Calculations on tetragonal ordered Na0.5Li0.5InSe2 (space group I-4) with HSE yield a calculated minimum direct band gap of 2.494 eV.
With HSE, we obtain for Zn4Se3Te (space group Pmm2) a calculated minimum direct band gap of 2.197 eV.
Calculations on cubic RhNbGe (space group F-43m) with HSE yield a calculated minimum direct band gap of 1.735 eV and a hole conductivity effective mass (directional harmonic mean) of 0.453 m_e.
With r2SCAN+D4, we obtain for Zn6S5Te (space group Cm) (+2% uniaxial strain along [010]) a calculated minimum direct band gap of 1.507 eV.
With r2SCAN+D3(BJ)-ATM, we obtain for Cs2PdF6 (space group P-3m1) (at 20 GPa) a calculated minimum direct band gap of 2.908 eV.
With GGA-PBEsol, we obtain for tetragonal Ga2AgLiSe4 (space group I-4) a calculated minimum direct band gap of 1.221 eV. In the lab, Li0.5Ag0.5GaSe2 (alloy, I-42d) shows a band gap of 2.2 eV.
With HISS, we obtain for triclinic In3ZnAsTe4 (space group P1) a calculated minimum direct band gap of 1.822 eV, a hole conductivity effective mass (directional harmonic mean) of 0.232 m_e, a shear modulus (VRH average) of 20.57 GPa, a Young's modulus (Voigt–Reuss–Hill average) of 51.29 GPa, a Voigt-Reuss-Hill Poisson ratio ν_VRH of 0.246 and a polycrystalline longitudinal sound velocity of 3.285 km s⁻¹.
Calculations on In5AlN6 (space group P3m1) with HISS yield a calculated minimum direct band gap of 1.854 eV.
Calculations on tetragonal ordered MgGe0.5Si0.5As2 (space group I-4) with GW (G0W0@HSE06) yield a calculated minimum direct band gap of 2.083 eV.
Calculations on orthorhombic scandium tantalate (ScTaO4) (space group Cmmm) with SG4 yield a calculated minimum direct band gap of 2.593 eV.
Calculations on CdZn3Se3Te (space group P3m1) (+1.5% uniaxial strain along [11-20]) with HSE yield a calculated minimum direct band gap of 0.685 eV, an elastic strain energy of 1.082 meV/atom and a uniaxial stress (+ tensile, − compressive) of 0.882 GPa.
With HSE12s, we obtain for tetragonal ordered Cs0.5Na0.5MgAs0.75P0.25 (space group I4mm) (P = 8 GPa) a calculated minimum direct band gap of 1.716 eV.
Calculations on orthorhombic InAgSSe (space group I212121) with HSE yield a calculated minimum direct band gap of 1.217 eV.
With HISS, we obtain for rhombohedral TlBa2CsI6 (space group R3) a calculated minimum direct band gap of 5.091 eV.
With DFT-LDA, we obtain for CsNO2 (space group Imm2) a calculated minimum direct band gap of 2.428 eV.
With TM, we obtain for trigonal InSc2N3 (space group P-3m1) (biaxial ε_∥ = -2.4%, (0001) plane) a calculated minimum direct band gap of 1.984 eV.